Simulation summary

Within r2SCAN, Th2Ni3IrGe4 [P4mm, no. 99] is found to have a V/N of 17.1 Å³/atom.
Within PBE, MgCoAl2 [Cmcm, no. 63] is found to have a V/N of 15.8 Å³/atom.
Within vdW-DF-cx, Bi2Sn3Br6 [R-3m, no. 166] is found to have a V/N of 34.2 Å³/atom.
Within PBE, trirutile-type Li2GeF6 is found to have a V/N of 10.8 Å³/atom. Experiment gives Li2GeF6 (P321) a volume of 10.48 Å³/atom (diffraction).
GdScTa2B6 [Pmn21] was studied in r2SCAN, where its V/N equals 11.4 Å³/atom.
Within r2SCAN+U, NaTiVF6 [P1] is found to have a V/N of 13.6 Å³/atom.
Cs2NiGaO4 [I-4, no. 82] was studied in r2SCAN+U, where its V/N equals 17.7 Å³/atom.
SrCaF4 [P4/mmm] was studied in r2SCAN, where its V/N equals 14.8 Å³/atom.
CsSbTe3 [P2_1/c, no. 14] was studied in r2SCAN+rVV10, where its V/N equals 39.8 Å³/atom.
Within r2SCAN, Al2CrV2O11 [Cm, no. 8] is found to have a V/N of 13.2 Å³/atom.
Within r2SCAN, Mg(BrO3)2 [R-3, no. 148] is found to have a V/N of 15.0 Å³/atom.
NpBC [Cmcm, no. 63] was studied in r2SCAN, where its V/N equals 12.6 Å³/atom.
Within r2SCAN+D4, C3NI [P2_1/m, no. 11] is found to have a V/N of 21.3 Å³/atom.
RbCaSb [P4/nmm, no. 129] was studied in r2SCAN+rVV10, where its V/N equals 40.3 Å³/atom.
Cs3Sb2Te3 [R3] was studied in r2SCAN+rVV10, where its V/N equals 47.2 Å³/atom.
Within PBE, fluorite-type UN2 is found to have a V/N of 12.2 Å³/atom. When UN2 (Fm-3m) is measured, the volume is 12.40 Å³/atom (diffraction).
NiCo(OH)6 [P1, no. 1] was studied in r2SCAN+U+rVV10, where its V/N equals 6.7 Å³/atom.
Within r2SCAN, NdMgPt [P-62m, no. 189] is found to have a V/N of 22.5 Å³/atom. Experiment gives NdMgPt (P-62m) a volume of 22.20 Å³/atom (diffraction).
Yb2O2S [P-3m1, no. 164] was studied in r2SCAN, where its V/N equals 15.6 Å³/atom.
Within r2SCAN+rVV10, Bi2GaAlO6 [Cm, no. 8] is found to have a V/N of 12.3 Å³/atom.
Within r2SCAN, NbI4 [Cc, no. 9] is found to have a V/N of 38.0 Å³/atom.
Be7BP3 [I2_13, no. 199] was studied in r2SCAN, where its V/N equals 11.3 Å³/atom.
Within PBEsol, Na2ZrGe2O7 [C2/c, no. 15] is found to have a V/N of 12.9 Å³/atom.
Within r2SCAN+rVV10, Sc7NI12 [R-3, no. 148] is found to have a V/N of 30.7 Å³/atom.
Within r2SCAN+rVV10, ZrTc2Te [Fm-3m] is found to have a V/N of 16.8 Å³/atom.
CsFeF3 [P4/mmm, no. 123] was studied in r2SCAN, where its V/N equals 15.5 Å³/atom. In the lab, CsFeF3 (P63/mmc) shows a volume of 16.31 Å³/atom (diffraction).
V2F7 [P2/c, no. 13] was studied in r2SCAN+D4, where its V/N equals 13.2 Å³/atom.
KNiAlF6 [P312, no. 149] was studied in r2SCAN+rVV10, where its V/N equals 14.0 Å³/atom.
Within r2SCAN+U+rVV10, MnPO4 [C2/c] is found to have a V/N of 12.2 Å³/atom.
MgAgSn [F-43m, no. 216] was studied in PBE, where its V/N equals 23.4 Å³/atom.
Pb3Ta2Sb2O13 [Cm] was studied in r2SCAN, where its V/N equals 14.6 Å³/atom.
Within r2SCAN, BaMgMn4As4 [I-4m2, no. 119] is found to have a V/N of 22.6 Å³/atom.